{"formula": "Co5Ga3", "sg": "P4/mmm", "case": "double counting: fixed, kelvin: 600", "xc": "PBEsol+DMFT at 600 K with a fixed double counting", "magnetic-ion share of the DMFT DOS at the gap edge where that share is smaller (0 if gapless or if a wide band sets the gap) [%]": 0.0}
{"formula": "Cs2O", "sg": "P42/mnm", "experimental value": "Cs2O (R-3m): volume 33.10 Å³/atom (diffraction)", "xc": "r²SCAN+rVV10", "atomic volume [Å³ per atom]": 33.7}
{"formula": "NaAg(CN)2", "sg": "P63/mmc, no. 194", "xc": "DFT-HSE06", "calculated direct band gap [eV]": 3.87}
{"formula": "Tl3IrF6", "sg": "P-3m1, no. 164", "xc": "DFT-HSE06", "calculated band gap E_g [eV]": 3.22}
{"formula": "inverse spinel NiCo2O4", "sg": "Imma, no. 74", "experimental value": "NiCo2O4 (spinel, Fd-3m): density 5.99 g/cm³ (powder, theoretical (X-ray) density)", "xc": "r²SCAN+U", "crystal density [g cm⁻³]": 5.91, "energy relative to the most stable decomposition products [meV atom⁻¹]": 27}
{"formula": "Tl2InGaSe4", "sg": "I-42m, no. 121", "xc": "DFT-HSE06", "calculated direct band gap [eV]": 1.04}
{"formula": "Li5EuGe2", "sg": "R-3m, no. 166", "xc": "r²SCAN+rVV10", "bulk modulus B_0 [GPa]": 30}
{"formula": "YRh5", "sg": "P6/mmm, no. 191", "xc": "DFT-PBE", "bulk modulus B_0 [GPa]": 182}
{"formula": "Na4CO4", "sg": "I-42m", "xc": "DFT-PBE", "crystal density [g cm⁻³]": 2.08, "energy relative to the most stable decomposition products [meV atom⁻¹]": 155, "cohesive energy per atom [eV atom⁻¹]": 4.15}
{"formula": "NaTl2MoF6", "sg": "Fm-3m, no. 225", "experimental value": "volume 16.17 Å³/atom (diffraction)", "xc": "DFT-PBE", "atomic volume [Å³ per atom]": 16.9}
{"formula": "Zn2FeCr3O8", "sg": "R-3m, no. 166", "xc": "r²SCAN+U", "calculated band gap E_g [eV]": 2.22}
{"formula": "CsAl2F7", "sg": "Cmcm, no. 63", "xc": "r²SCAN+rVV10", "bulk modulus B_0 [GPa]": 51}
{"formula": "Na4BrCl3", "sg": "Pm-3m", "xc": "DD-r²SCANH with spin-orbit coupling", "calculated band gap E_g [eV]": 8.30}
{"formula": "AuIrF8", "sg": "P21, no. 4", "xc": "DFT-PBE", "crystal density [g cm⁻³]": 4.51, "energy relative to the most stable decomposition products [meV atom⁻¹]": 12, "cohesive energy per atom [eV atom⁻¹]": 3.28, "total DOS at the Fermi energy [per eV per atom]": 0.71}
{"formula": "CsKVF7", "sg": "Cmme, no. 67", "xc": "r²SCAN+U", "ΔH_f [eV atom⁻¹]": -2.95}
{"formula": "hexagonal Laves phase LaOs2", "xc": "DFT-r2SCAN", "shear modulus [GPa]": 17, "Young's modulus [GPa]": 48}
{"formula": "NaFe3H6", "sg": "C2/m", "xc": "DFT-r2SCAN", "remark": "the magnetic order is undecided", "total magnetic moment per atom [Bohr magnetons per atom]": 0.64}
{"formula": "cubic perovskite AgMgF3", "xc": "DFT-HSE06", "total magnetic moment per atom [Bohr magnetons per atom]": 0.00}
{"formula": "Mn6Fe3Se10", "sg": "P2", "xc": "DFT-r2SCAN", "atomic volume [Å³ per atom]": 25.1}
{"formula": "ReOs3Si3As", "sg": "R3", "xc": "r²SCAN+rVV10", "ΔH_f [eV atom⁻¹]": -0.18}
{"formula": "Ca3Mn2As2F4", "sg": "I4/mmm", "xc": "DFT-r2SCAN", "highest magnetic moment on any atom [μB]": 3.79, "J_s [T]": 0.00, "FM stabilisation energy against the most favourable competing order [meV per magnetic atom]": -534}
{"formula": "KNaSe", "sg": "Pnma, no. 62", "xc": "DFT-HSE06", "calculated band gap E_g [eV]": 3.11}
{"formula": "FeGaO2F2", "sg": "I41md", "xc": "r²SCAN+U", "total magnetic moment per atom [Bohr magnetons per atom]": 0.00}
{"formula": "Tl3(CO3)Cl", "sg": "Cm, no. 8", "xc": "DFT-PBEsol", "atomic volume [Å³ per atom]": 20.9}